With vdW-DF, we obtain for tetragonal Sr2TiNbO6 in #123 (remark: doubtful: it includes the strain energy of another functional's geometry) a formation energy of -3.30 eV per atom. Calculations on V2AsP in Amm2 with PBE yield a density of states within about 0.4 eV of the Fermi level of 0.686 states/eV per atom. Calculations on rhombohedral RuCoAl2 in #166 with r2SCAN yield a density of states within about 0.4 eV of the Fermi level of 0.538 states/eV per atom. With PBE0@PBE, we obtain for a 2D form of trigonal ZrSSe in #164 (1 monolayer) a calculated smallest direct gap of 3.041 eV. Experimentally, bulk SiC (3C, F-43m) has a smallest direct gap of 5.8 eV (X5v-X1c critical point transition, assigned with band calculation, reflectivity). With HSE06@PBE, we obtain for a 2D form of hexagonal SiC (carborundum) in #187 (1 monolayer) a calculated smallest direct gap of 3.465 eV. When BaTiO3 (Pm-3m) is measured, the volume is 12.89 Å³/atom (diffraction). With PBE+U, we obtain for cubic perovskite barium metatitanate a volume of 13.2 Å³ per atom. With PBEsol, we obtain for monoclinic Mg9Te8S in #8 (dopants close together) an interaction energy of the pair (negative for attraction) of -0.005 eV. With r2SCAN, we obtain for the (001) face of monoclinic ordered Zr0.5Ti0.5O2 in #13 (10.2 Å thick film) an electron affinity of 3.62 eV. With WC, we obtain for the (0001) face of hexagonal close-packed elemental ruthenium (12.9 Å thick film) a density of states within about 0.2 eV of the Fermi level of 1.028 states/eV per atom. Calculations on a neutral carbon vacancy (next to 3 Mo and 1 Si) in hexagonal MoSiC2 in #186 (relative to the pure elements, supercell of 32 atoms) with PBE yield a formation energy of -0.05 eV. With r2SCAN+rVV10, we obtain for Ta2Mo2S5Se3 in Pm (remark: doubtful: it includes the strain energy of another functional's geometry) a formation energy of -1.02 eV per atom. Calculations on minrecordite CaZnC2O6 with r2SCAN (remark: doubtful: it includes the strain energy of another functional's geometry) yield a formation energy of -2.01 eV per atom. With LDA, we obtain for the (100) face of tetragonal ordered Ta0.5Nb0.5Se4 in #89 (12.0 Å thick film) a work function of 5.47 eV. With PBE, we obtain for the (010) face of monoclinic PtNi2 in #11 (4.0 Å thick film) a surface energy of 2.07 J/m². With PBEsol, we obtain for the (010) face of monoclinic ordered Ta0.5Nb0.5C in #12 (7.9 Å thick film) a density of states within about 0.2 eV of the Fermi level of 0.514 states/eV per atom. With revPBE, we obtain for a (10-10) slab of Sc2In (around 9 Å in thickness) a density of states within about 0.2 eV of the Fermi level of 0.918 states/eV per atom.